First-principles data

## CdZn3O4 (space group Pm, #6), Sn(Zn) defect (site 2 of 3), ε_biaxial = -1.5%, strain plane (001) in the ordered-cell basis, doping level 1/12
HSE06 results
calculated widest gap near the Fermi level: 1.224 eV
calculated gap between filled and empty levels: 1.224 eV
experiment: CdZn3O4 (alloy, P63mc): band gap 2.46 eV (film, near-band-edge luminescence)

## SiC (space group Cmc21), under +2% of biaxial strain in the (11-20) plane
PBEsol results
calculated widest gap near the Fermi level: 1.865 eV
calculated gap between filled and empty levels: 1.865 eV
experiment: unstrained SiC (4H, P63mc): band gap 3.2 eV (298 K)

## WMoO4 (space group P-6m2, #187), Cl(O) defect (next to 3 W), doped with 25% chlorine
HSE03 results
calculated widest gap near the Fermi level: 0.254 eV
calculated gap between filled and empty levels: 0.000 eV

## AlIn2GaP4 (space group Pm, #6), Si(P) defect (site 2 of 4), doped with 6.25% silicon
PBEsol results
calculated widest gap near the Fermi level: 0.966 eV
calculated gap between filled and empty levels: 0.000 eV
experiment: undoped Al0.25Ga0.25In0.5P (alloy, F-43m): band gap 2.25 eV (disordered alloy, at direct-indirect crossover composition)

## ScInGa2N4 (space group Pm, #6)
PBEsol results
calculated widest gap near the Fermi level: 1.317 eV
calculated gap between filled and empty levels: 1.317 eV

## Li2TaNbO6 (space group R3), Zn substituting for Li (site 1 of 2), 1 in 8
PBE results
calculated widest gap near the Fermi level: 3.143 eV
calculated gap between filled and empty levels: 0.000 eV

## NaMgBO3 (space group C2/c, #15), Ge(B) defect, doped with 16.7% germanium
LAK results
calculated widest gap near the Fermi level: 1.893 eV
calculated gap between filled and empty levels: 1.762 eV

## Pb3Ti2SnO9 (space group P4mm, #99)
HSE06 results
calculated widest gap near the Fermi level: 2.910 eV
calculated gap between filled and empty levels: 2.910 eV

## half-Heusler ZrCoSb (space group F-43m), Te substituting for Sb, 1 in 8
r²SCAN results
remark: doubtful
calculated widest gap near the Fermi level: 1.124 eV

## CsY2CAs (space group P4mm, #99), N(C) defect, 1 of 6 replaced
HSEsol results
calculated widest gap near the Fermi level: 0.741 eV
calculated gap between filled and empty levels: 0.157 eV
largest spin moment on one atom: 0.073 μB

## AlGa3O6 (space group R3, #146), In(Al) defect, 1 of 4 replaced
PBE+D3 results
calculated widest gap near the Fermi level: 2.896 eV
calculated gap between filled and empty levels: 2.896 eV
experiment: Al0.5Ga1.5O3 (alloy, monoclinic beta, C2/m): band gap 5.15 eV (film, XPS energy loss onset)

## HfZrO4 (HZO) (space group P-4m2, #115)
HSE06@PBE results
calculated widest gap near the Fermi level: 6.256 eV
calculated gap between filled and empty levels: 6.256 eV

## wurtzite indium(III) phosphide, V(In)^{×} defect, 36 atoms/cell
HSE06+D3(BJ) results
calculated widest gap near the Fermi level: 0.705 eV
calculated gap between filled and empty levels: 0.365 eV
largest spin moment on one atom: 0.271 μB
experiment: InP (P63mc): band gap 1.42 eV (nanostructure, 300 K, photoluminescence)

## Mo4Se4TeS3 (space group Cm), neutral S-on-Se antisite (site 3 of 4), 24-atom cell
LDA results
calculated widest gap near the Fermi level: 0.553 eV
calculated gap between filled and empty levels: 0.553 eV

## Zr3TiO8 (space group I-42m, #121), Ti(i)^{×} defect, 24 atoms/cell
PBE results
calculated widest gap near the Fermi level: 2.121 eV
calculated gap between filled and empty levels: 0.486 eV

## MgZn3O4 (space group Cm, #8), Al(Zn) defect (site 2 of 3), 1 of 12 replaced
r²SCAN results
calculated widest gap near the Fermi level: 1.554 eV
calculated gap between filled and empty levels: 0.000 eV
experiment: MgZn3O4 (alloy, P63mc): band gap 3.83 eV (film, optical absorption)